First-principles data

With DFT-PBEsol, we obtain for InGaPAs in P3m1 (+2.25% uniaxial strain along [0001]) a lattice constant a of 4.051 Å, a lattice constant c of 6.855 Å, a density of 4.951 g/cm³, a mean distance to the nearest neighbour of 2.447 Å, a shortest distance from P to its first shell of neighbours of 2.389 Å and a longest distance from P to its first shell of neighbours of 2.525 Å. With DFT-PBEsol, we obtain for Zn2InAl3O8 in R-3m, No. 166 a hole mass (harmonic mean over directions) of 1.764 m_e. With DFT-PBE, we obtain for YScGa2N4 in Cm, No. 8 (external pressure of 3 GPa) a lattice constant a of 10.47 Å, a lattice constant b of 3.135 Å, a lattice constant c of 5.685 Å, a density of 5.892 g/cm³, a mean distance to the nearest neighbour of 2.112 Å and a shortest distance from N to its first shell of neighbours of 1.989 Å. Calculations on Hf3TiN4 in Pmm2 (-2.25% uniaxial strain along [001], other dimensions held) with DFT-PBE (remark: doubtful) yield a density of states within about 0.2 eV of the Fermi level of 0.295 states/eV per atom. With DFT-PBE, we obtain for Rb2TaNbO6 in Pmm2, No. 25 (external pressure of 20 GPa) a mean electron mass of 0.38 electron masses. Calculations on Ba3In2O6 in I4/mmm (+2.4% uniaxial strain along [001]) with DFT-PBEsol yield a volume of 17 Å³ per atom. In the lab, unstrained Ba3In2O6 (I4/mmm) shows a volume of 17.33 Å³/atom (diffraction). Calculations on L12 Pd3Au (under biaxial strain of -1% in the (110) plane) with DFT-r2SCAN (remark: without LO-TO splitting) yield a top optical phonon of 204 cm⁻¹. With DFT-PBE, we obtain for MnHfSi in Cmcm, No. 63 (remark: doubtful: it includes the strain energy of another functional's geometry) an energy of formation of -0.7 eV per atom. Calculations on CaCu2Si2 in I4/mmm, No. 139 (external pressure of 4 GPa) with DFT (LDA) yield a change in volume of -3.324 %. With DFT-PBE, we obtain for InGa3AlN5 in Cm, No. 8 (+1% uniaxial strain parallel to [100]) an energy relative to the unstrained cell of 1.087 meV/atom and a uniaxial stress, positive in tension of 2.942 GPa. With DFT-PBE, we obtain for Sc3Y2GaN6 in R3, No. 146 (constrained to the Sc3In2GaN6 lattice) (remark: without LO-TO splitting) a top optical phonon of 641 cm⁻¹. With DFT (LDA), we obtain for Hf2TiNb3N6 in P3m1 (-1.5% uniaxial strain along [11-20]) a volume of 10 Å³ per atom. Calculations on W2Ti2Si3Ge in Pmm2, No. 25 (under biaxial strain of -1% in the (010) plane) with PET-OMat-S (machine-learned potential) yield a volume of 15 Å³ per atom. Calculations on SnPbGe2 in Pmm2 with DFT (LDA) (remark: doubtful: the k-mesh, or the interpolation on it, may be too coarse) yield a density of states within about 0.2 eV of the Fermi level of 0.459 states/eV per atom. Calculations on SnZnO2 in P4mm, No. 99 with optB88-vdW yield a hole mass (harmonic mean over directions) of 0.905 m_e. Calculations on In2GaP2As in Imm2, No. 44 with DFT-PBE yield a volume of 26 Å³ per atom.